r2SCAN with spin-orbit coupling, by independent particles and with the shift to HSE06's gap, at 589 nm gives CaWO4 in I41/a (on the r2SCAN structure) a real part of the refractive index of 2.01 and an optical anisotropy Δn of 0.0454. Experiment gives it a refractive index of 1.92 (at 430 nm) and a size of the birefringence of 0.016 (scheelite, at 589 nm, natural).
SCAN predicts that pyrochlore Nd$_{2}$Zr$_{2}$O$_{7}$ has a sound velocity, longitudinal of 7.02 km/s, a transverse speed of sound of 3.89 km/s and a T$_{D}$ of 536 K. As measured, Nd2Zr2O7 (Fd-3m) has a Debye temperature of 514 K (pyrochlore, powder, calorimetric, heat capacity).
DFT-PBE gives A15 Nb$_{3}$Sn in Pm-3n a mean atomic volume of 18.8 Å³ per atom. Experimentally, it has a volume of 18.42 Å³/atom (diffraction).
PBE0 gives LiEuPSe$_{4}$ in Ama2 a mean atomic volume of 26.5 Å³ per atom.